Simulation summary

Hf2TiAl3 (P63/mmc), (10-10) surface, 9.2 Å film by r²SCAN+SOC (remark: doubtful: it includes the strain energy of another functional's geometry) => surface energy γ 1.81 J/m2
CaAl2O4 (No. 11), iron substituting for aluminum (site 1 of 2), substitution level 1/8 by AM05 => total magnetic moment per cell 5 μB, maximum spin magnetic moment on a single atom 3.961 μB
Hg3STe2 (Imm2), (100) surface, 4.5 Å film by DFT-HSE06 => VBM depth below vacuum 5.66 eV
ordered PbSe0.375Te0.625 (No. 10) by DFT-PBEsol => photon energy at which the absorption coefficient reaches 10 μm⁻¹ 1.149 eV, reflectance at 589 nm 68.44 %, index of refraction at 589 nm 5.661, optical extinction coefficient at a wavelength of 589 nm 5.232, index of refraction at 193 nm 1.350, optical extinction coefficient at a wavelength of 193 nm 1.607
Hf3N (No. 182), (11-20) face, t_film = 5.5 Å by optPBE-vdW => DOS within ~0.2 eV of EF 0.976 states/eV per atom
Ba3Ag8Ga3 (No. 2), calcium substituting for barium (17-fold site), substitution level 1/6 by DFT-HSE06 => DOS within ~0.4 eV of EF 0.405 states/eV per atom
1T-HfSe2 (No. 164), tellurium substituting for hafnium, substitution level 1/9 by sX-LDA => calculated maximum gap around the Fermi energy 0.995 eV, calculated E_gap (HOMO-LUMO) 0.995 eV [experimental value: undoped HfSe2 (1T octahedral layered, P-3m1): band gap = 1.13 eV]
Pt2PdNi3 (No. 156), (11-20) face, t_film = 6.7 Å by DFT-HSE06 (remark: doubtful: it includes the strain energy of another functional's geometry) => surface energy γ 1.78 J/m2
In2Se (No. 164), (10-10) face, t_film = 10.5 Å by rMS-RPBEl => WF 3.55 eV
CdSiSb2, slab model of the (110) surface, ~9 Å thick, indexed on the ordered crystal's axes, outermost Sb replaced by P by SG4 => VBM depth below vacuum 4.82 eV
ordered Rb0.5K0.5CuH2 (No. 216) by AM05 (remark: doubtful: the cell's symmetry or starting geometry may have kept it from a lower structure) => Hill shear modulus 22.61 GPa, Young's modulus (Voigt–Reuss–Hill average) 56.67 GPa
AsP (No. 11), nanosheet, 2-layer by r²SCAN+D3(BJ) => cleavage energy Ecl 0.31 J/m2